Simulation summary

We ran DFT-HSE06 on Br6 Rb2 U1 [Fm-3m] ((001) plane strained biaxially by +4.5%, remaining dimensions unchanged) and found that its largest atomic spin magnetic moment is 1.950 μB. We ran DFT-HSE06 on F4 Mn1 Zn1 [P1] (remark: not the ground state) and found that its largest atomic spin magnetic moment is 4.455 μB and its ΔE relative to the Pnc2 configuration is 0.091 meV per atom. We ran rVV10 on Br1 Er1 S1 [Pmmn] and found that its largest atomic spin magnetic moment is 2.825 μB. We ran LDA+U on perovskite thallium manganese trifluoride (uniaxial strain ∥ [001]: -1%) and found that its largest atomic spin magnetic moment is 4.512 μB. In experiments on unstrained TlMnF3 (Pm-3m), the ordered moment is 4.9 μB (for Mn, neutron powder diffraction). When Mg2 Mn1 O6 W1 [P21/c] (magnetic ordering: ferromagnetic) is calculated with PBEsol+U, the largest atomic spin magnetic moment is 4.571 μB. We ran DFT-r2SCAN on Ca2 Fe3 O8 Sc1 [Cm] and found that its largest atomic spin magnetic moment is 4.012 μB. When F6 Mo1 Pb1 [R-3] is calculated with GAM, the largest atomic spin magnetic moment is 1.765 μB. When VTe [Cmcm] is calculated with PBEsol+SOC, the largest atomic spin magnetic moment is 1.937 μB and the maximum on-site orbital magnetic moment (absolute value) is 0.006 μB. We ran DFT-HSE06 on chromium monoarsenide (CrAs) [I41md] (in the unit cell of VAs) (remark: doubtful: the run may have ended in a false, metastable or unconverged electronic or spin state) and found that its largest atomic spin magnetic moment is 2.138 μB. Experimentally, unstrained CrAs (MnP type, Pnma) has an ordered moment of 1.67 μB (for Cr, double helix). When Mn1 Se4 Ti2 [C2/m] (parallel (FM) spin order) is calculated with rMS-RPBEl, the largest atomic spin magnetic moment is 3.932 μB. When Ag2 Mn1 O6 Se1 [R3] (uud state) is calculated with DFT-HSE06, the largest atomic spin magnetic moment is 2.942 μB and the energy relative to the solution from a ferromagnetic initial guess is 0.637 meV per Mn atom. We ran DFT-PBEsol on Mg3 O8 V2 Zn1 [R-3m] (+2.4% strain along the [0001] axis, no transverse cell relaxation) and found that its largest atomic spin magnetic moment is 0.967 μB, its energy difference ΔE with respect to the unstrained lattice is 4.694 meV per atom and its applied uniaxial stress (σ > 0 for tension) is 6.439 GPa. We ran DFT-r2SCAN on Ba2 Ir1 O6 Zn1 [Fm-3m] and found that its largest atomic spin magnetic moment is 1.547 μB. We ran HSE12s on Br1 Ce2 Cl1 Se2 [P-4m2] and found that its largest atomic spin magnetic moment is 0.984 μB. When Ag2 Ni1 Pd9 [P4/mmm] is calculated with PBEsol+SOC (remark: doubtful: the k-mesh, or the interpolation on it, may be too coarse), the largest atomic spin magnetic moment is 0.794 μB. When Br3 H4 Mn1 N1 [P63] (in the unit cell of H4FeNBr3) is calculated with DFT-r2SCAN, the largest atomic spin magnetic moment is 4.487 μB. We ran DFT-r2SCAN on Bi1 Fe2 La1 O6 [R-3] (remark: not the ground state) and found that its largest atomic spin magnetic moment is 4.022 μB. We ran DFT-r2SCAN on Ir1 O6 Rb1 Sb1 [P312] (+3.6% shear, axes [11-20] and [0001]) and found that its largest atomic spin magnetic moment is 1.519 μB, its energy difference ΔE with respect to the unstrained lattice is 0.943 meV per atom and its shearing stress (τ) is 0.470 GPa. We ran PBEsol+SOC on PdF2-type nickel difluoride (parallel (FM) spin order) and found that its largest atomic spin magnetic moment is 1.691 μB and its maximum on-site orbital magnetic moment (absolute value) is 0.170 μB. Measurements on NiF2 (tetragonal, P42/mnm) find an ordered moment of 2 μB (for Ni, 23 K). When Ni2 O6 Sn1 Zr1 [R3] (antiferromagnetic order between adjacent (0001) planes) is calculated with PBEsol+SOC, the largest atomic spin magnetic moment is 1.413 μB and the maximum on-site orbital magnetic moment (absolute value) is 0.133 μB. When S1 Se1 V1 [Cm] (in the unit cell of MoSSe) is calculated with r²SCAN+D3(BJ), the largest atomic spin magnetic moment is 1.109 μB. We ran DFT-PBEsol on Br5 Fe1 Rb2 [I4mm] (remark: not the ground state) and found that its largest atomic spin magnetic moment is 3.698 μB. We ran r²SCAN+SOC on Ir2 Mn1 Ta1 [P4/mmm] (parallel (FM) spin order) and found that its largest atomic spin magnetic moment is 2.926 μB and its maximum on-site orbital magnetic moment (absolute value) is 0.038 μB. We ran DFT-r2SCAN on F2 Hg1 Mn1 [C2/m] and found that its largest atomic spin magnetic moment is 4.611 μB. When C32H22CuN8O4S4 [P1] (4 GPa) is calculated with B1WC, the largest atomic spin magnetic moment is 0.378 μB. We ran TM on a two-dimensional structure of americium(III) oxybromide (AmOBr) (in-plane strain: +2.25%, biaxial) and found that its largest atomic spin magnetic moment is 5.986 μB. When sodium manganese(III) oxide (NaMnO2) [P-1] is calculated with LDA+U, the largest atomic spin magnetic moment is 3.637 μB. As measured, it has an ordered moment of 2.92 μB (for Mn, neutron powder diffraction). We ran SCAN on Cd1 Co1 F5 [Immm] (antiferromagnetic order between adjacent (110) planes) and found that its largest atomic spin magnetic moment is 3.206 μB. When μ-Nb6Co7 [R-3m] (+2% strain along the [0001] axis, no transverse cell relaxation) is calculated with DFT-PBEsol (remark: doubtful), the largest atomic spin magnetic moment is 0.032 μB and the spin polarization P close to the Fermi level is -2.74 %. We ran rVV10+U on nickel(II) molybdate (NiMoO4) [Cmcm] (AFM ↑↓↑↓) and found that its largest atomic spin magnetic moment is 1.817 μB and its energy measured from the state obtained with initially parallel spins is -2.627 meV per Ni atom. Experiment gives NiMoO4 (C2/m) an ordered moment of 1.45 μB (for Ni, 1.5 K, neutron powder diffraction). We ran rVV10 on C14H16Cu2N8S4 [P-1] (1 GPa) and found that its largest atomic spin magnetic moment is 0.449 μB. When Cr1 N5 V1 W3 [R3m] (3 GPa) is calculated with HSE12s (remark: not the ground state), the largest atomic spin magnetic moment is 2.606 μB.